Calculated properties

| compound | space group | theory | remark | ΔH_f [eV per atom] | lab value |
|---|---|---|---|---|---|
| W3P | I-42m | PBE | doubtful: it includes the strain energy of another functional's geometry | -0.12 | - |
| ordered Si0.5Sn0.5 | Cm | r2SCAN | doubtful: it includes the strain energy of another functional's geometry | 0.14 | - |
| Al2GeSiO7 | Cm | revPBE | doubtful: it includes the strain energy of another functional's geometry | -2.27 | - |
| PbGe2Si5 | R3m | LDA | - | 0.15 | - |
| YScAl2N4 | Pmm2 | r2SCAN+rVV10 | doubtful: it includes the strain energy of another functional's geometry | -1.66 | - |
| CdZnSe2 | P-4m2 | PET-OMat-S (machine-learned potential) | - | -0.65 | - |
| Sn2Pd | I4/mmm | rev-vdW-DF2 | - | -0.28 | Sn2Pd (I41/acd): formation enthalpy -150 kJ/mol, or -0.518 eV per atom (at 300 K, by direct drop calorimetry) |
| ZnGeO3 | R32 | MACE-MPA-0 (machine-learned potential) | - | -1.65 | - |